First-principles data

Compound & Symmetry & System & Theory & Result & expt. \\
\hline
SnGeSb$_2$Se$_5$ & No. 160 & - & r2SCAN+rVV10 & density of electronic states g(E) within roughly 0.2 eV on either side of the Fermi level 0.086 states/eV per atom; VRH shear modulus G 15.44 GPa; modulus of elasticity (Hill average) 40.22 GPa; elastic tensor component C$_{11}$ 73.05 GPa; elastic tensor component C$_{12}$ 32.40 GPa; elastic tensor component C$_{13}$ 22.60 GPa & - \\
Li$_2$KRbTe$_2$ & No. 99 & - & PBEsol & ΔH$_f$ -1.1 eV/atom & - \\
Ti2N & P-3m1 & - & LDA & calculated electronic band gap 0.0 eV & - \\
BaSrO4 & Cmmm & - & HSE06 & calculated electronic band gap 4.2 eV & - \\
Mg6RhAg & I4/mmm & - & HISS+SOC & volume 19 Å³/atom & - \\
PbMg$_2$S$_3$ & No. 164 & - & PBE0+SOC & calculated electronic band gap 2.2 eV & - \\
IrLaAs & No. 109 & (100)-plane biaxial strain: +1% & PET-MAD-S 1.6 (machine-learned potential) & strain energy per atom 1.889 meV per atom; mean in-plane stress σ$_∥$ (positive = tensile) 1.375 GPa & - \\
mohite (dicopper tin trisulfide) & - & - & PBEsol & length of lattice vector a 6.592 angstrom; b-axis length 11.41 angstrom; cell length c 6.616 angstrom; volumetric mass density 4.847 g/cm³; ⟨d$_{NN}$⟩ 2.293 angstrom; ∠(a, c) of the conventional cell 109.7 ° & a = 6.653, b = 11.537, c = 6.665 Å (single crystal, single-crystal X-ray diffraction, on the paper's own axes), density 4.708 g/cm³ (monoclinic, X-ray density) \\